Simulation summary

We ran PET-MAD-S 1.6 (machine-learned potential) on Al₄C₂Si in R3m, #160 (remark: without LO-TO splitting) and found that its maximum zone-center phonon frequency (no LO-TO splitting) is 827 cm^-1.
We ran rev-vdW-DF2 on BiF₅ (bismuth pentafluoride) in P6₃/mmc, #194 and found that its mean atomic volume is 17.8 Å³/atom. When BiF5 (I4/m) is measured, the volume is 15.26 Å³/atom (diffraction).
We ran GGA-PBEsol on CoGeNiS₄ in Cm, #8 and found that its density ρ is 4.633 g/cc, its mean distance to the closest neighbouring atom is 2.205 Å, its a is 11.57 Å, its b lattice parameter is 3.404 Å, its cell parameter along the c axis is 5.940 Å and its conventional-cell β is 102.5 deg.
When a 2D sheet of ordered H₂Mg₀.₅Cd₀.₅O₂ (+2% biaxial strain in its plane) is calculated with r²SCAN, the strain-induced change in total energy is 3.318 meV/atom and the mean in-plane 2D stress (positive = tensile) is 1.578 N/m.
When tetragonal strontium titanate in I4/mcm, #140 is calculated with GGA-PBE, the mean atomic volume is 12.2 Å³/atom. In the lab, it shows a volume of 11.84 Å³/atom (diffraction).
We ran PET-MAD-S 1.6 (machine-learned potential) on a 2D sheet of ordered Sn₀.₅Ge₀.₅Se₁.₂₅S₀.₇₅ (-2.4% biaxial strain in its plane) and found that its strain-induced change in total energy is 14.39 meV/atom and its mean in-plane 2D stress (positive = tensile) is -2.589 N/m.
We ran revPBE on ordered CdS₀.₅Se₀.₅ in P4/mmm, #123 and found that its mean atomic volume is 22.7 Å³/atom.
We ran GGA-PBE on CoAl₂O₄ (cobalt aluminate) in Fd-3m, #227 and found that its density ρ is 4.316 g/cc, its mean distance to the closest neighbouring atom is 1.937 Å, its a is 8.166 Å and its average Al-site bond length (6 nearest neighbors) is 1.932 Å. Experimentally, it has a density of 4.37 g/cm³ (293 K) and a = 8.1 Å (H1_1 (spinel type), diffraction).
We ran optB88-vdW on rocksalt lutetium monosulfide and found that its elastic stiffness coefficient c44 is 20.81 GPa, its Poisson's ratio (Voigt–Reuss–Hill average) is 0.314, its polycrystalline longitudinal elastic wave velocity vl is 4.450 km/s, its transverse wave speed cT in a polycrystalline solid is 2.315 km/s and its Debye temperature ΘD from the average sound velocity is 287.8 K.
When ordered In₀.₅Ga₀.₅Sb in Pm, #6 is calculated with MACE-MPA-0 (machine-learned potential), the relative energy vs. the Cm ordering with 58% heteroatomic pairs is 2.878 meV/atom.
When MgPb3 in Pm-3m is calculated with GGA-PBEsol (remark: without LO-TO splitting), the maximum zone-center phonon frequency (no LO-TO splitting) is 121 cm^-1.
We ran r²SCAN on ordered TiTa₀.₅Nb₀.₅Ru₂ in P4/mmm, #123 (-2% uniaxial strain along [110]) and found that its mean atomic volume is 15.0 Å³/atom.
We ran GGA-PBEsol on C11b Al₂Fe (remark: without LO-TO splitting) and found that its maximum zone-center phonon frequency (no LO-TO splitting) is 467 cm^-1.
We ran PW91 on TaTi₃W₄ in Cmmm, #65 and found that its formation energy from the elements is 0.00 eV per atom.
We ran PET-OMAD-S (machine-learned potential) on orthorhombic cesium lead bromide in Pnma, #62 (+1.2% biaxial strain in the (001) plane) and found that its strain-induced change in total energy is 0.819 meV/atom and its mean in-plane stress (negative in compression) is 0.279 GPa.
When In2AlGaAs3Sb in Amm2 (Amm2 order with 100% unlike pairs) is calculated with PET-MAD-S 1.6 (machine-learned potential), the mean atomic volume is 27.0 Å³/atom.
We ran HSE on Zn2SSe in P3m1 and found that its calculated min. direct gap is 2.646 eV.
We ran B3LYP on Cu2InScO4 in P-3m1 (+1.5% biaxial strain in the (11-20) plane) and found that its calculated VBM–CBM gap is 2.27 eV.
When Al₁₀CoMo in R-3, #148 (+2.4% biaxial strain in the (0001) plane) is calculated with TPSS, the mean atomic volume is 15.4 Å³/atom.
When AgCaGe in P-62m, #189 is calculated with LAK (remark: doubtful), the density of states N(E) averaged over approximately EF ± 0.2 eV is 0.536 states/eV per atom.
We ran GGA-PBE on 4H-zinc sulfide in P6₃mc, #186 and found that its static relative permittivity is 9.3. As measured, ZnS (F-43m) has a static permittivity of 8.9 (300 K, oscillator fit to infrared reflectivity).
We ran LDA on BaBr₂ClCs in P4/mmm, #123 and found that its formation energy from the elements is -2.41 eV per atom.
When Al3PAs2 in Imm2 is calculated with GGA-PBEsol, the formation energy from the elements is -0.48 eV per atom.
When InN₃ScY in I4mm, #107 is calculated with GGA-PBEsol, the calculated VBM–CBM gap is 0.56 eV.
We ran LDA on 1T-PtSe2 in P-3m1 (+1% biaxial strain in the (0001) plane) and found that its density of states N(E) averaged over approximately EF ± 0.2 eV is 0.248 states/eV per atom, its strain-induced change in total energy is 2.529 meV/atom and its mean in-plane stress (negative in compression) is 2.086 GPa.
We ran LDA on ordered Sc₀.₅In₀.₅N in P4/mmm, #123 and found that its lowest q = 0 optical phonon frequency ν_opt (minus sign if imaginary) is 153.3 cm^-1.
When O₄TiV in Cmmm, #65 (on the lattice of HfVO4) is calculated with GGA-PBE, the magnetic moment is 0.17 μB/atom.
When ordered ZrGe₀.₅Si₀.₅O₄ in I-4, #82 (+2.4% uniaxial strain along [110], other dimensions held) is calculated with HSE06@PBE, the calculated VBM–CBM gap is 5.81 eV.
When CsCl-type rhodium aluminide (at 6 GPa) is calculated with rSCAN (remark: without LO-TO splitting), the maximum zone-center phonon frequency (no LO-TO splitting) is 295 cm^-1.
When ordered Cd₀.₅Zn₀.₅S in P3m1, #156 (-3.6% uniaxial strain along [1-100]) is calculated with GGA-PBEsol, the a is 3.844 Å, the cell parameter along the c axis is 6.560 Å, the density ρ is 4.663 g/cc, the mean distance to the closest neighbouring atom is 2.359 Å, the shortest Zn nearest-neighbour distance is 2.310 Å and the longest Zn bond length in the first coordination shell is 2.374 Å.
We ran GGA-PBE on Ba₂O₆SbV in P4/mmm, #123 (spins ferromagnetic) and found that its a is 4.092 Å, its cell parameter along the c axis is 8.306 Å, its density ρ is 6.486 g/cc and its mean distance to the closest neighbouring atom is 2.201 Å.
When CdCl₂ (cadmium chloride) in R-3m, #166 (on the lattice of CdBr2) is calculated with PBE+D3(BJ), the calculated min. direct gap is 3.532 eV. Experiment gives unstrained CdCl2 (R-3m) a band gap of 6.4 eV (single crystal, near-normal-incidence reflectance).